DFT results

Ruddlesden-Popper Ba2ZrO4 (I4/mmm), -4.5% biaxial strain in the (001) plane by r2SCAN → atomic volume 16.0 Å^3/atom; vs measured: unstrained Ba2ZrO4 (I4/mmm): volume 17.16 Å³/atom (diffraction)
orthorhombic Ni₄CoFe (Pmm2) by HSE06 → theoretical electronic band gap 0.00 eV
trigonal MoBr₆ (P3̄1m), 4.5 GPa by LDA → theoretical electronic band gap 0.00 eV
orthorhombic AuSr₂ (Pnnm), +1.2% (010) biaxial strain by PET-MAD-S 1.6 (machine-learned potential) → ΔE vs. the undeformed cell 0.938 meV atom⁻¹, direction-averaged in-plane stress σip (positive for tension) 0.304 GPa
triclinic PtNiV₁₀ (P1̄) by BLYP → density of states N(E) averaged over approximately EF ± 0.4 eV 1.046 states/eV per atom
cubic Sc₆Y₂C (Fm3̄m) by PBEsol → atomic volume 23.1 Å^3/atom
cubic Sc₂GeSe₄ (Fd3̄m) by PET-MAD-S 1.6 (machine-learned potential) → bulk modulus B 53 GPa
Hf2Ru3Ni (R-3m) by r2SCAN → enthalpy of formation -0.40 eV atom⁻¹
LaPdP (I41md) by HSE06 → enthalpy of formation -1.50 eV atom⁻¹
tetragonal V₃Ge (P4/mmm) by AM05 → density of states N(E) averaged over approximately EF ± 0.2 eV 0.968 states/eV per atom, mean magnitude of the group velocity on the Fermi surface 2.310 10⁵ m/s
tetragonal ordered MgS₀.₂₅Se₀.₅Te₀.₂₅ (P4̄m2) by HSE06+BSE → refractive index at 589 nm including excitonic effects 2.480
rhombohedral ordered Ga₀.₆Al₀.₄P₀.₄Sb₀.₆ (R3m) by OFR2 → density of states N(E) averaged over approximately EF ± 0.2 eV 0.031 states/eV per atom